Computed values

Q: What does GGA-PBE give for AlRhCu2 (P2/m) (on the lattice of AlAgCu2)?
A: The near-Fermi-level density of states (DOS, window half-width ≈ 0.2 eV) is 0.493 states/eV per atom and the average electron speed at the Fermi level is 4.557 10⁵ m/s.

Task: estimate the GGA-PBE result for an atomically thin sheet of tungsten(IV) telluride.
Answer: near-Fermi-level density of states (DOS, window half-width ≈ 0.2 eV) 0.155 states/eV per atom

Task: estimate the rev-vdW-DF2 result for lead(II) metavanadate (C2/m) (+0.5% biaxial strain in the (001) plane).
Answer: E_strain 0.220 meV/atom and direction-averaged in-plane stress σip (positive for tension) 0.728 GPa

Q: What does PBE+U give for Cr2MnSbO6 (R3)?
A: The largest single-site spin moment (m_max) is 4.590 Bohr magnetons.

Q: What does vdW-DF-cx give for NbWS4 (P-6m2)?
A: The near-Fermi-level density of states (DOS, window half-width ≈ 0.2 eV) is 0.421 states/eV per atom.

Task: estimate the DFT-LDA result for CuPH4 (Cmmm) (at 4 GPa).
Answer: density of states at the Fermi level 0.151 states/eV per atom

Q: What does rev-vdW-DF2 give for Sn2SSe3 (P3m1)?
A: The E_form is -0.33 eV per atom.

Q: What does PET-OMat-S (machine-learned potential) give for GaInSb2 (P3m1) (+2% biaxial strain in the (0001) plane)?
A: The atomic volume is 34.4 Å³/atom.

Q: What does MACE-MPA-0 (machine-learned potential) give for CoPt2Si6 (Immm)?
A: The bulk modulus B is 150 GPa.

Q: What does GGA-PBE give for PbZrO2Se (P4/mmm)?
A: The calculated band gap Eg is 0.98 eV.

Q: What does GGA-PBEsol give for MnCo3 (Pm-3m) (remark: doubtful)?
A: The net magnetic moment μ is 0.31 μB/atom.
In experiments on Co0.75Mn0.25 (alloy, Fm-3m), the saturation moment per atom is 0.5 μB (magnetisation).

Q: What does GGA-PBE give for LiRuIn2 (Fm-3m) (+3% biaxial strain in the (110) plane)?
A: The near-Fermi-level density of states (DOS, window half-width ≈ 0.2 eV) is 0.548 states/eV per atom, the average electron speed at the Fermi level is 5.921 10⁵ m/s, the E_strain is 17.41 meV/atom and the direction-averaged in-plane stress σip (positive for tension) is 4.858 GPa.

Q: What does MACE-MPA-0 (machine-learned potential) give for Ru5Ni2Pt (Pm) (at 6 GPa)?
A: The atomic volume is 13.1 Å³/atom.

Q: What does MS2 give for CoTl3 (P42/mnm)?
A: The near-Fermi-level density of states (DOS, window half-width ≈ 0.4 eV) is 0.495 states/eV per atom, the degree of spin polarisation around EF is -12.58 % and the largest single-site spin moment (m_max) is 1.407 Bohr magnetons.

Q: What does GGA-PBE give for MgLiP (P-62m)?
A: The hole effective mass mh* harmonically averaged over directions is 0.331 m_e, the G_VRH is 43.48 GPa, the E_Hill is 104.8 GPa, the second-order elastic constant C11 is 122.6 GPa and the second-order elastic constant C12 is 26.46 GPa.

Q: What does PBE+D3(BJ) give for WMoSe4 (P-6m2) (+1.2% biaxial strain in the (0001) plane)?
A: The unit cell dimension a is 3.319 Å, the c lattice constant is 12.70 Å, the D_calc is 8.166 g/cm^3, the average nearest-neighbor distance ⟨dNN⟩ is 2.540 Å, the shortest bond length from W to its first coordination sphere is 2.543 Å and the longest W bond length in the first coordination shell is 2.543 Å.